CaSr3Zn2 in P4mm, on the lattice of BaSr3Zn2 by optB88-vdW => density of states within about 0.2 eV of the Fermi energy 0.873 states/eV per atom
monoclinic BiBrMgSe$_2$ in C2/m, #12 by PET-OMat-S (machine-learned potential) => G$_{VRH}$ 14.78 GPa, VRH Young's modulus 37.06 GPa, polycrystalline Poisson's ratio ν (Hill average) 0.254, polycrystalline longitudinal elastic wave velocity v$_l$ 2.811 km s⁻¹, polycrystalline transverse sound velocity 1.615 km s⁻¹, Debye temperature derived from elastic moduli 176.7 K
rhombohedral PbSnTe$_2$ in R$\bar{3}$m, #166 by LDA+SOC => calculated band gap E$_g$ 0.22 eV
hexagonal AlB$_6$Nb$_2$ in P6/mmm, #191 by GGA-PBEsol => calculated band gap E$_g$ 0.00 eV
orthorhombic MgO$_4$Sc$_2$ in Cmcm, #63 by MACE-MPA-0 (machine-learned potential) => formation enthalpy -3.34 eV atom⁻¹
TaO2 in P-3m1 by DFT-LDA => cell volume per atom 11.9 Å^3/atom; vs experiment: TaO2 (I41/a): volume 11.31 Å³/atom (diffraction)
orthorhombic Al$_2$AsIn$_2$PSb$_2$ in Fmm2, #42, +2% uniaxial strain along [100] by r²SCAN (remark: without LO-TO splitting) => ω$_{max}$(Γ) 347 cm⁻¹
orthorhombic B$_4$HfNi$_4$Zr in Cmmm, #65 by r²SCAN => density of states within about 0.4 eV of the Fermi energy 0.523 states/eV per atom, frequency of the highest optical mode at Γ in the computed cell 691.2 cm⁻¹, enthalpy of mixing ΔH$_{mix}$ from the I4/mmm end members HfNi$_2$B$_2$ and ZrNi$_2$B$_2$ 0.561 meV/atom
Ga2TeS5 in P1 by GGA-PBEsol => Debye temperature derived from elastic moduli 184.2 K
CNb$_2$Sb MAX phase by GGA-PBEsol => cell volume per atom 15.5 Å^3/atom
tetragonal Al$_2$InMg$_9$ in P4/mmm, #123 by GGA-PBEsol => density of states within about 0.4 eV of the Fermi energy 0.417 states/eV per atom
hexagonal Al$_3$Ni$_2$Y in P6/mmm, #191 by HSE => formation enthalpy -0.70 eV atom⁻¹
monoclinic ordered Sn$_{0.2}$Si$_{0.2}$Ge$_{0.6}$ in C2/m, #12 by HSE => calculated band gap E$_g$ 0.53 eV
RhPt2Zn3 in P4/mmm by GGA-PBEsol => room-temperature resistivity 4.6 μΩ-cm
chalcopyrite CuGaSe$_2$ in I$\bar{4}$2d, #122, +1% biaxial strain in the (100) plane by r²SCAN+D4 => E$_{strained}$ − E$_{unstrained}$ 1.170 meV/atom, average in-plane normal stress (+ tensile, − compressive) 0.864 GPa
tetragonal AsGaInP in P$\bar{4}$m2, #115, +1.5% uniaxial strain along [001] by HISS (remark: without LO-TO splitting) => ω$_{max}$(Γ) 367 cm⁻¹
orthorhombic CdHg$_2$S$_6$Zn$_3$ in Pmm2, #25, on the lattice of CdHg2Zn3Se6 by HSE => calculated E$_g$ (direct) 1.445 eV
orthorhombic Rh$_2$Ta in Cmmm, #65 by r²SCAN => density of states within about 0.2 eV of the Fermi energy 0.450 states/eV per atom
rhombohedral Ba$_2$La$_4$O$_7$S in R3m, #160, +4.5% biaxial strain in the (0001) plane by r²SCAN+SOC => E$_{strained}$ − E$_{unstrained}$ 38.26 meV/atom, average in-plane normal stress (+ tensile, − compressive) 5.979 GPa
Rb2GeCl5Br in I4mm by HSE => formation enthalpy -1.44 eV atom⁻¹
orthorhombic Ga$_2$Se$_2$SrTe$_2$ in Cccm, #66 by vdW-DF3-opt1 => electron effective mass 0.31 m₀
cubic CoNiZnZr in F$\bar{4}$3m, #216, +1% uniaxial strain along [111] by r²SCAN (remark: without LO-TO splitting) => ω$_{max}$(Γ) 235 cm⁻¹
rhombohedral ordered Bi$_2$Se$_{0.5}$Te$_{2.5}$ in R$\bar{3}$m, #166 by r²SCAN+rVV10 (remark: without LO-TO splitting) => ω$_{max}$(Γ) 153 cm⁻¹
monoclinic Ba$_2$LaO$_6$Zr in C2/m, #12 by optB88-vdW => density of states within about 0.2 eV of the Fermi energy 1.100 states/eV per atom